1. Mn₅B₂ (C2/c), ε_[010] = +3%, uniaxial: r2SCAN volume 11.4 Å³ per atom
2. HfZr₂S₂Te₄ (Cm): r2SCAN+D3(BJ) unit cell dimension a 20.10 angstrom, lattice parameter b 3.878 angstrom, lattice parameter c 6.585 angstrom, crystal density 6.054 g cm⁻³, mean nearest-neighbour distance 2.692 angstrom, conventional unit cell angle β 91.15 degrees
3. CoNi5 (P4/mmm), +1.5% biaxial strain in the (001) plane: PBEsol+DMFT computed electronic band gap 0.00 eV
4. ZrTiCo₂ (Fm3̄m), -1.6% (111) biaxial strain: N12 magnetic moment per atom 0.20 μB/atom
5. ScCsMo2O8 (P-3m1): PBEsol (remark: doubtful) hole effective mass (harmonic mean over directions) 3.505 m₀
6. CoNi₃Pt₄ (I4/mmm): MS0 magnetic moment per atom 0.81 μB/atom
7. Ga₃AlBN₅ (R3m): HSE06 computed electronic band gap 3.85 eV
8. PtCoNi₂Al₄ (Amm2): HSE06 (remark: doubtful: it includes the strain energy of another functional's geometry) E_form -0.81 eV per atom
9. BaSrIn₂Sb₂ (P3̄m1), keeping the BaSrAg₂Sb₂ lattice: PBEsol computed electronic band gap 0.00 eV
10. C₁₄H₁₄N₄O₄ (P1̄), +1.5% (100) biaxial strain: DD-PBE0 computed minimum direct energy gap 4.938 eV
11. spinel zinc gallium oxide: LDA hole effective mass (harmonic mean over directions) 1.619 m₀
12. Cr₃N₂ (R3̄c): r2SCAN stiffness matrix element C33 520.3 GPa, stiffness matrix element C44 156.8 GPa, Voigt-Reuss-Hill Poisson ratio ν_VRH 0.295, longitudinal sound velocity v_l (polycrystalline) 8.838 km s⁻¹, S-wave velocity of the polycrystalline material 4.766 km s⁻¹, elastic Debye temperature θ_D 762.9 K
13. caesium hexafluorouranate(V) (CsUF₆) (R3̄): optPBE-vdW computed electronic band gap 1.04 eV
14. C40 TaSi2 (P6422): AM05 volume 14.2 Å³ per atom [lab value: volume = 14.47 Å³/atom (diffraction)]
15. Nb₄W₂CoNi (R3̄m): r2SCAN+rVV10 D(E) averaged from about 0.2 eV below to about 0.2 eV above E_F 0.838 states/eV per atom, spin polarization P close to the Fermi level 2.30 %, highest spin magnetic moment among all atomic sites 1.634 μ_B
16. GdY3Ga4O12 (Pm): PBEsol (remark: doubtful) hole effective mass (harmonic mean over directions) 2.968 m₀